{"compound": "Ta2NbN3", "space_group": "P-6m2", "method": "PET-MAD-S 1.6 (machine-learned potential)", "elastic constant C44 [GPa]": 209.8, "Poisson's ratio (Hill average)": 0.184, "longitudinal speed of sound in a polycrystal [km/s]": 6.688, "transverse speed of sound in a polycrystal [km/s]": 4.162, "elastic Debye temperature [K]": 618.1}
{"compound": "Cu2 Pd1 Sn1", "space_group": "P6̄m2", "method": "PBEsol", "density of states within about 0.2 eV of the Fermi level [states/eV per atom]": 0.457, "mean Fermi velocity [10⁵ m/s]": 7.515, "Drude plasma energy (mean over directions) [eV]": 7.353, "Drude plasma energy (in the basal plane) [eV]": 7.391, "Drude plasma energy (along c) [eV]": 7.278, "resistivity times mean free path, ρλ (mean over directions) [10⁻¹⁶ Ω m²]": 8.153}
{"compound": "delafossite CuGaO₂", "space_group": "R3̄m", "system": "+3.6% uniaxial strain along [0001]", "method": "PBEsol", "volume [Å³ per atom]": 11.1, "expt.": "unstrained CuGaO2 (R-3m): volume 11.32 Å³/atom (diffraction)"}
{"compound": "shandite Ni₃Sn₂S₂", "system": "+1.5% biaxial strain in the (0001) plane", "method": "LDA", "volume [Å³ per atom]": 15.7, "expt.": "unstrained Ni3Sn2S2 (R-3m): volume 16.19 Å³/atom (diffraction)"}
{"compound": "Cu1 Ru2", "space_group": "P3̄m1", "method": "PBEsol", "elastic Debye temperature [K]": 460.5}
{"compound": "C2 Cs1 Pd1 Rb1", "space_group": "P3m1", "method": "PBEsol", "density [g/cm³]": 4.261, "mean distance to the nearest neighbour [Å]": 2.187, "mean distance from Rb to its 12 nearest neighbours [Å]": 3.561, "mean distance from Cs to its 12 nearest neighbours [Å]": 3.571}
{"compound": "Al1 In2 P3", "space_group": "I4̄m2", "method": "PET-OMat-S (machine-learned potential)", "mean lattice thermal conductivity at 300 K [W/(m K)]": 29.61, "lattice thermal conductivity across the c axis at 300 K [W/(m K)]": 32.90, "mean lattice thermal conductivity at 300 K with a single isotope of each element [W/(m K)]": 29.68}
{"compound": "Al1 Cu1", "space_group": "P6̄m2", "method": "PBE", "resistivity times mean free path, ρλ (in the basal plane) [10⁻¹⁶ Ω m²]": 12.64, "resistivity times mean free path, ρλ (along c) [10⁻¹⁶ Ω m²]": 12.11}
{"compound": "Sn1 Y1 Zn1", "space_group": "P6₃/mmc", "method": "PBEsol", "density of states within about 0.2 eV of the Fermi level [states/eV per atom]": 0.450, "Drude plasma energy (mean over directions) [eV]": 4.195, "Drude plasma energy (in the basal plane) [eV]": 3.831, "Drude plasma energy (along c) [eV]": 4.841, "resistivity times mean free path, ρλ (mean over directions) [10⁻¹⁶ Ω m²]": 16.83, "resistivity times mean free path, ρλ (in the basal plane) [10⁻¹⁶ Ω m²]": 20.05}
{"compound": "rock salt BaS", "method": "PBEsol", "shear modulus (Hill average) [GPa]": 26.08, "Young's modulus (Hill average) [GPa]": 65.95, "elastic constant C11 [GPa]": 104.8, "elastic constant C12 [GPa]": 17.59, "elastic constant C44 [GPa]": 18.24, "Poisson's ratio (Hill average)": 0.264}
{"compound": "half-Heusler YPtSb", "system": "at 2 GPa", "method": "GW (G0W0@PBE)", "computed band gap [eV]": 0.90, "expt.": "YPtSb (F-43m) at ambient pressure: band gap 0.16 eV (high-temperature resistivity)"}
{"compound": "Ba1 Li1 Sb1", "space_group": "P6₃/mmc", "method": "PBEsol", "lattice constant a [Å]": 4.881, "lattice constant c [Å]": 8.935, "density [g/cm³]": 4.792, "mean distance to the nearest neighbour [Å]": 3.078, "expt.": "a = 4.898, c = 9.014 Å (293 K, diffraction)"}